Calculated properties

Compound	Space group	System	Functional	Remark	Computed VBM–CBM gap [eV]	lab value
rhombohedral CsGeBr$_3$	#160	after r2SCAN+rVV10 structural relaxation	G0W0@r²SCAN	-	2.2	-
α-BeO	-	-	LAK	-	8.9	band gap 10.4 eV
orthorhombic ZnSb	#61	-	BLYP	-	0.0	band gap 0.56 eV
alpha-Ag$_3$VO$_4$	-	-	revPBE	-	1.3	-
scheelite-type KIO$_4$	-	-	r²SCAN0	-	5.8	-
Na3MoO4Cl	P4/nmm	on the r2SCAN structure	r²SCANh	-	5.7	-
Bi$_7$O$_5$F$_{11}$	#5	r2SCAN-optimized structure	PBE0	it relaxed far from the starting structure	6.0	band gap 4.05 eV (UV-vis diffuse reflectance)
Rb$_2$CO$_3$	#14	-	BEEF-vdW	-	3.3	-
La$_2$S$_3$	#62	-	r²SCANh	-	1.9	La2S3 (phase not stated): band gap 2.91 eV
wakefieldite (YVO$_4$)	-	r2SCAN-optimized structure	GLLB-SC	-	5.0	band gap 3.8 eV
Bi4Ge3O12	I-43d	-	DFT-HSE06	-	5.0	band gap 4.1 eV (eulytite, 298 K, approximate)
ZnSb2O6	P42/mnm	on the r2SCAN structure	DFT-HSE06	-	2.8	band gap 3.31 eV (single crystal, 295 K, UV-vis absorption edge)
Na$_2$CdGe$_2$S$_6$	#9	-	revPBE+D3	-	2.3	-
Ag$_3$PO$_4$	#218	-	RPBE	-	0.3	-
SrHfO3	Pnma	-	r²SCAN+D4	-	4.8	SrHfO3 (Pnma): band gap 6.1 eV (film, spectroscopic ellipsometry)
CsNbB$_2$O$_6$	#31	-	HSEsol	-	4.9	-
Li$_2$GeO$_3$	#36	-	r²SCAN0	-	7.0	optical gap 6.0 eV
Ba2InSbSe5	Cmc21	on the r2SCAN+rVV10 structure	an optimally tuned hybrid with spin-orbit coupling	-	1.7	band gap 1.92 eV (powder)
zinc-blende GaSb	F-43m	-	PBE0	-	1.3	band gap 0.68 eV (300 K)
bismuthinite (Bi2S3)	Pnma	-	DFT-PBE	-	1.4	band gap 1.3 eV (orthorhombic)
NaInTe$_2$	#140	-	DFT-r2SCAN	-	1.0	-
KIn(TeO3)2	Pnma	-	DFT-HSE06	-	4.3	-
NbI$_5$	#2	-	DFT-PBEsol	-	0.6	NbI5 (phase not stated): band gap 1.0 eV
wurtzite ZnS	P63mc	-	r²SCAN+rVV10	-	2.8	band gap 3.91 eV (2H, 2 K, gap at Gamma)